B3LYP gives triclinic ordered BaSr$_{0.875}$Ca$_{0.125}$BiInO$_6$ [P1] a mean atomic volume of 15 Å³/atom.
r2SCAN+D4 gives Ge2Sb2S5 [P-3m1] a mean atomic volume of 23 Å³/atom.
r2SCAN meta-GGA predicts that rhombohedral N8 Sc5 Ti3 [R-3m] has a mean atomic volume of 11 Å³/atom.
r2SCAN meta-GGA gives tetragonal Cd1 Hg6 [P4/mmm] a mean atomic volume of 27 Å³/atom.
HSEsol predicts that monoclinic Cl48 Cu1 K7 Rb16 Rh8 [Cm] has a mean atomic volume of 32 Å³/atom.
r2SCAN meta-GGA predicts that orthorhombic Al2 Ge1 Ru3 [Cmmm] has a mean atomic volume of 13 Å³/atom.
r2SCAN+rVV10 predicts that monoclinic Ge1 S3 Sn1 [P2$_1$/c] has a mean atomic volume of 24 Å³/atom. In experiments on it, the volume is 24.47 Å³/atom (diffraction).
r2SCAN meta-GGA gives monoclinic Cu2 Hg1 S3 Se1 Si1 [Cm] a mean atomic volume of 20 Å³/atom.
HSEsol predicts that BaHgGeTe4 [Ama2] has a mean atomic volume of 36 Å³/atom.
r2SCANh gives triclinic Bi8 Nb1 O48 Sr16 Y7 [P1] a mean atomic volume of 15 Å³/atom.
r2SCAN meta-GGA gives Gd2PdGe2 [C2/m] a mean atomic volume of 21 Å³/atom.
r2SCAN meta-GGA predicts that cubic Ac1 Hg2 Sn1 [Fm-3m] has a mean atomic volume of 28 Å³/atom.